HfO<sub>2</sub> (space group Pmn2<sub>1</sub>, no. 31), +2.25% shear strain between [100] and [010] by TM => calculated E<sub>g</sub>^dir 4.014 eV [experiment: unstrained HfO2 (monoclinic, P21/c): smallest direct gap 5.61 eV (powder, 300 K, diffuse reflectance)]
BaZnS2 (space group R-3m) by GW (G₀W₀@r²SCAN) => calculated E<sub>g</sub>^dir 5.107 eV
PbZnSnS<sub>3</sub> (space group P3m1, no. 156), on the lattice of PbCdSnS3 by HSE06 => calculated E<sub>g</sub>^dir 0.776 eV
CsCaCO3F (space group P-6m2), on the lattice of CsPbCO3F by DD-r²SCANH => calculated E<sub>g</sub>^dir 8.270 eV
MgCd<sub>2</sub>Zn<sub>3</sub>Te<sub>6</sub> (space group P3m1, no. 156) by HSE06 => calculated E<sub>g</sub>^dir 1.759 eV, hole effective mass (harmonic mean over directions) 0.349 mₑ
Rb<sub>2</sub>SF<sub>4</sub>Br<sub>2</sub> (space group I4/mmm, no. 139) by HSE06 => calculated E<sub>g</sub>^dir 1.971 eV
Cu<sub>4</sub>Zn<sub>2</sub>Si<sub>2</sub>Se<sub>5</sub>S<sub>3</sub> (space group P1, no. 1), +4.5% shear strain between [001] and [100] by GW (G₀W₀@HSE06) => calculated E<sub>g</sub>^dir 2.164 eV
double perovskite Ba<sub>2</sub>ScTaO<sub>6</sub> (space group Fm-3m, no. 225) by DD-RSH-CAM => calculated E<sub>g</sub>^dir 5.886 eV [experiment: band gap 4.66 eV (powder, diffuse reflectance)]
In<sub>3</sub>AlPAs<sub>3</sub> (space group Pmm2, no. 25), at 2 GPa by PBEsol => calculated E<sub>g</sub>^dir 0.425 eV
Cu2CdSiSeTe3 (space group Cm), -3% uniaxial strain along [100] by LDA => calculated E<sub>g</sub>^dir 0.243 eV
B1 BaO, +1.5% shear strain between [001] and [110] by HSE06 => calculated E<sub>g</sub>^dir 3.326 eV, E(ε) − E(0) 0.406 meV atom⁻¹, τ<sub>shear</sub> 0.554 GPa [experiment: unstrained BaO (NaCl type, Fm-3m): smallest direct gap 3.98 eV (single crystal, 2 K, direct gap at X point)]
LuScIn<sub>2</sub>N<sub>4</sub> (space group R-3m, no. 166) by DD-RSH-CAM => calculated E<sub>g</sub>^dir 2.884 eV
ZrTeHBr (space group R3m, no. 160) by r²SCAN+D3(BJ) => calculated E<sub>g</sub>^dir 2.038 eV
SiP (space group R3m, no. 160) by rMGGAC => calculated E<sub>g</sub>^dir 2.521 eV [experiment: SiP (Cmc21): band gap 1.71 eV]
β-TaNO (space group P2<sub>1</sub>/c, no. 14), +0.8% biaxial strain in the (010) plane by WC => calculated E<sub>g</sub>^dir 2.178 eV [experiment: unstrained TaNO (P21/c): smallest direct gap 2.67 eV (powder, optical)]
Ga2Te5 (space group I4/m) by SCAN0 => calculated E<sub>g</sub>^dir 2.459 eV [experiment: Ga2Te5 (I4/m): smallest direct gap 1.36 eV (film, optical absorption corrected for scattering)]
Na<sub>2</sub>Li<sub>2</sub>SSe (space group P4mm, no. 99) by PBEsol => calculated E<sub>g</sub>^dir 2.637 eV
Rb<sub>2</sub>SCl<sub>6</sub> (space group Fm-3m, no. 225) by HSE06 => calculated E<sub>g</sub>^dir 3.108 eV
Ag<sub>2</sub>CdSiTe<sub>4</sub> (space group I-42m, no. 121) by r²SCAN0 => calculated E<sub>g</sub>^dir 1.918 eV
MgCdZn<sub>3</sub>Se<sub>5</sub> (space group R3m, no. 160), on the lattice of MgCdZn3S5 by BLYP => calculated E<sub>g</sub>^dir 1.270 eV
BaHfAs<sub>2</sub>O<sub>8</sub> (space group C2/m, no. 12), at 16 GPa by HSEsol => calculated E<sub>g</sub>^dir 5.619 eV
Sr2ZrTiO6 (space group C2/m) by PBEsol => calculated E<sub>g</sub>^dir 2.720 eV
ordered In<sub>0.25</sub>Al<sub>0.75</sub>Sb (space group Pmm2, no. 25) by mTASK => calculated E<sub>g</sub>^dir 2.142 eV
NaAgLiSb (space group P6<sub>3</sub>mc, no. 186), -1% biaxial strain in the (0001) plane by r2SCAN (remark: doubtful: the gap is so narrow that the bands may be crossed or inverted) => calculated E<sub>g</sub>^dir 0.045 eV